Q: What does HSE06 give for SnMoO₄F₂ in P1̄, no. 2?
A: The calculated Eg (direct) is 4.39 eV and the calculated band gap including spin-orbit coupling is 4.31 eV.

Task: estimate the HSE06+D3 result for ReTeSeCl₄ in I4̄, no. 82.
Answer: calculated Eg (direct) 3.25 eV, calculated band gap including spin-orbit coupling 2.96 eV, mass density 4.76 g/cm³ and decomposition energy (negative if stable) -10 meV/atom

Q: What does HSE06 give for Chevrel-phase Li₂Mo₃S₄?
A: The calculated Eg (direct) is 2.31 eV and the calculated band gap including spin-orbit coupling is 2.20 eV.

Task: estimate the HSE06 result for AgScHfSe4 in Imma.
Answer: calculated Eg (direct) 1.15 eV, calculated band gap including spin-orbit coupling 1.05 eV, mass density 6.08 g/cm³ and decomposition energy (negative if stable) -5 meV/atom

Task: estimate the HSE06 result for Ca3CdO4 in Pm-3m.
Answer: calculated Eg (direct) 3.46 eV

Task: estimate the HSE06 result for CsPa₃O₂N₄ in P2₁/m, no. 11.
Answer: calculated Eg (direct) 2.70 eV

Task: estimate the HSE06 result for NaLi₄CuAs₂ in R3m, no. 160.
Answer: calculated Eg (direct) 1.49 eV and calculated band gap including spin-orbit coupling 1.42 eV

Measurements on Ga4SnS7 (Pc) find a band gap of 3.1 eV (monoclinic).
Q: What does HSE06 give for Ga₄SnS₇ in Pc, no. 7?
A: The calculated Eg (direct) is 3.45 eV and the calculated band gap including spin-orbit coupling is 3.24 eV.

Measurements on CaAl2S4 (Fddd) find an optical gap of 4.83 eV (at 13 K, by optical absorption, on a single crystal).
Task: estimate the r²SCAN+rVV10 result for CaAl2S4 in P-3m1.
Answer: calculated Eg (direct) 2.28 eV

Q: What does r2SCAN give for Y₂ZnSe₄ in P6₃mc, no. 186?
A: The calculated Eg (direct) is 1.35 eV.

As measured, ZnSe (F-43m) has a band gap of 2.8 eV (bulk).
Task: estimate the HSE06 result for ZnSe (zinc selenide) in Pbam, no. 55.
Answer: calculated Eg (direct) 2.53 eV

Q: What does HSE06 give for Bi₄Cu₂O₄Te₃ in I4/mmm, no. 139?
A: The calculated Eg (direct) is 0.51 eV, the calculated band gap including spin-orbit coupling is 0.00 eV, the mass density is 9.15 g/cm³ and the decomposition energy (negative if stable) is 9 meV/atom.

Q: What does HSE06 give for Zn₂SF₂ in P4₂/nmc, no. 137?
A: The calculated Eg (direct) is 3.65 eV.

Task: estimate the HSE06 result for HfMo₂O₈ (hafnium molybdate) in P3̄m1, no. 164.
Answer: calculated Eg (direct) 4.87 eV

Q: What does r2SCAN give for TiSi₅N₈ in Pm, no. 6?
A: The calculated Eg (direct) is 2.65 eV.

Task: estimate the HSE06 result for MgAlAsTe in Pna2₁, no. 33.
Answer: calculated Eg (direct) 2.79 eV, calculated band gap including spin-orbit coupling 2.60 eV, mass density 3.77 g/cm³ and decomposition energy (negative if stable) 116 meV/atom